Computed values

According to r2SCAN, orthorhombic TaMn (#65) has an electronic density of states near the Fermi level (within about 0.2 eV) of 1.124 states/eV per atom, an average Fermi velocity of 4.160 10⁵ m/s, a spin polarisation near the Fermi level of -8.32 % and a largest atomic spin magnetic moment of 2.462 Bohr magnetons.
At the PBE level, a neutral Ti vacancy (next to 3 Ti, 12 W and 1 Zr) in HfZrTi2W8 (P3m1) (36-atom cell) shows an average outward relaxation of the first-neighbor shell around the defect of 0.013 angstrom and a largest host-atom relaxation distance of 0.046 angstrom.
According to revPBE, BaSrPb2O6 (Imm2) has a formation energy from the elements of -1.55 eV atom⁻¹.
At the PBE+D3(BJ) level, a free-standing 2D crystal of monoclinic InGaSeTe (#8) (2-layer stack) shows a ⟨d<sub>NN</sub>⟩ of 2.595 angstrom, a thickness between the outermost atoms of 14.20 angstrom and a mean spacing of neighbouring layers of 8.563 angstrom.
According to PBE, trigonal Ga<sub>2</sub>AlP<sub>3</sub>(11-20) surface (#156) (slab thickness = 7.8 Å) has a specific surface energy of 0.78 J m-2.
At the PBEsol level, rhombohedral ordered Ga<sub>0.5</sub>In<sub>1.5</sub>O<sub>3</sub> (#146) shows an atomic volume of 11.9 A^3/atom.
At the PBEsol level, tetragonal LaAu<sub>2</sub>Si<sub>2</sub> (#139) (ε<sub>biaxial</sub> = -1%, strain plane (001)) shows an electronic density of states near the Fermi level (within about 0.4 eV) of 0.265 states/eV per atom.
According to r2SCAN+rVV10, the neutral Va<sub>Mo</sub> defect in trigonal MoP (#156) (36-atom supercell, P-rich conditions) has an energy of formation of 0.99 eV.
According to LDA, the neutral Va<sub>N</sub> defect (next to 1 Ga and 3 In) in rhombohedral ordered In<sub>0.5</sub>Ga<sub>0.5</sub>N (#160) (28 atoms per supercell, pure elements as reference) (remark: doubtful: it includes the strain energy of another functional's geometry) has an energy of formation of 1.87 eV.
According to PBEsol, the neutral Va<sub>Si</sub> defect in α-cristobalite SiO<sub>2</sub> (#92) (supercell of 24 atoms) has a net spin magnetic moment per cell of 4 Bohr magnetons and a largest atomic spin magnetic moment of 0.768 Bohr magnetons.
At the MACE-MPA-0 (machine-learned potential) level, the neutral Va<sub>Hf</sub> defect (site 1 of 2) in orthorhombic ordered Hf<sub>0.6</sub>Zr<sub>0.4</sub>N (#71) (30 atoms per supercell, pure elements as reference) shows an energy of formation of 2.31 eV.
According to SevenNet-l3i5+D3(BJ) (machine-learned potential), tetragonal CaPbHf<sub>2</sub>O<sub>6</sub> (#121) has an atomic volume of 13.4 A^3/atom.
At the HSE06@PBE level, a sheet of Bi4S3Se3 (C2/m) (2 layers) shows an electron affinity χ of 5.00 eV.
At the vdW-DF-cx level, a free-standing 2D crystal of monoclinic HfTaSe<sub>4</sub> (#10) (thickness 1 layer) shows a formation energy from the elements of -0.98 eV atom⁻¹.
At the PBEsol level, the neutral Va<sub>Ga</sub> defect in tetragonal YGaN<sub>2</sub> (#115) (supercell of 32 atoms) shows an average outward relaxation of the first-neighbor shell around the defect of 0.609 angstrom and a largest host-atom relaxation distance of 0.617 angstrom.
According to HSE06@PBE, rhombohedral ordered PbS<sub>0.5</sub>Se<sub>0.5</sub> (#166) has a calculated band gap of 0.57 eV. In experiments on PbS0.5Se0.5 (alloy, Fm-3m), the band gap is 0.33 eV (300 K).
According to PBEsol, a sheet of MoSeTe (R3m) (1 layer) (remark: doubtful) has an ionization potential (IP) of 5.53 eV.
At the revPBE level, BaAl2Si2 (Pnma) shows a calculated band gap of 0.00 eV.
According to PBEsol, rhombohedral HfTaSi<sub>2</sub>(11-20) surface (#166) (slab thickness = 7.3 Å) has a ⟨d<sub>NN</sub>⟩ of 2.522 angstrom, an extent of the slab's atomic coordinates along the surface normal of 6.062 angstrom and a minimum interatomic distance of 2.428 angstrom.
According to WC, VCrAs2(010) (Pmc21) (18.5 Å thin film) has an E<sub>vac</sub> − E<sub>F</sub> of 3.51 eV.
At the PBE level, the neutral Va<sub>Ti</sub> defect in orthorhombic ordered Zr<sub>0.5</sub>Ti<sub>0.5</sub>Si (#31) (32 atoms per supercell, pure elements as reference) shows an energy of formation of 3.15 eV.
According to LDA (VWN), tetragonal KMgSb (#129) has a calculated band gap of 1.21 eV.
According to PBEsol, orthorhombic ordered Sn<sub>0.5</sub>Ge<sub>0.5</sub>O<sub>2</sub>(010) surface (#65) (slab thickness = 9.8 Å) has an electron affinity χ of 6.26 eV.
According to PBEsol, the neutral H<sub>i</sub> defect in rhombohedral TiWMoC<sub>2</sub> (#160) (35 atoms per supercell, pure elements as reference) has an energy of formation of -0.52 eV.
According to PBEsol, the Nb<sub>V</sub> defect in a sheet of VSe<sub>2</sub> (biaxial strain ε<sub>∥</sub> = +1.5%, Nb doping level 8.33%) (remark: not the ground state; doubtful) has a net spin magnetic moment per cell of 5.848 Bohr magnetons and a largest atomic spin magnetic moment of 0.539 Bohr magnetons.
According to rev-vdW-DF2, α-SnSe (Pnma) has a length of lattice vector a of 11.69 angstrom, a cell parameter along the b axis of 4.198 angstrom, a c lattice constant of 4.463 angstrom, a theoretical density of 5.996 g/cm3, a ⟨d<sub>NN</sub>⟩ of 2.780 angstrom and a mean spacing of neighbouring layers of 5.845 angstrom. As measured, it has a = 11.5, b = 4.1, c = 4.4 Å (orthorhombic, Pnma setting, powder X-ray diffraction, on the paper's own axes) and a density of 6.179 g/cm³ (orthorhombic, 300 K).
According to PBE, trigonal Ga<sub>2</sub>CO(11-20) surface (#156) (slab thickness = 5.0 Å) (remark: doubtful) has an E<sub>vac</sub> − E<sub>F</sub> of 4.95 eV.
According to EAM (force field), cubic Ni(311) surface (#225) (slab thickness = 9.4 Å) has a specific surface energy of 1.97 J m-2. When Ni (fcc, Fm-3m) is measured, the mean surface energy is 2.27 J/m² (value for 0 K).
According to WC, the Ta<sub>Ti</sub> defect in tetragonal SrTiO<sub>3</sub> (substituted fraction x = 1/8) (remark: doubtful) has a net spin magnetic moment per cell of 0.025 Bohr magnetons and a largest atomic spin magnetic moment of 0.004 Bohr magnetons.
According to PBEsol, rock-salt YAs (remark: doubtful: it includes the strain energy of another functional's geometry) has a formation energy from the elements of -1.57 eV atom⁻¹. Measurements on it find a formation enthalpy of -77.4 kcal/mol, or -1.68 eV/atom (NaCl structure).
At the PBEsol level, orthorhombic BaSnZr<sub>2</sub>O<sub>6</sub> (#25) shows a calculated band gap of 2.78 eV.
At the SevenNet-l3i5 (machine-learned potential) level, tetragonal Pt<sub>2</sub>Si (#139) (remark: doubtful) shows a formation energy from the elements of -0.73 eV atom⁻¹. In experiments on it, the formation enthalpy is -0.64 eV/atom (298.15 K, calorimetry).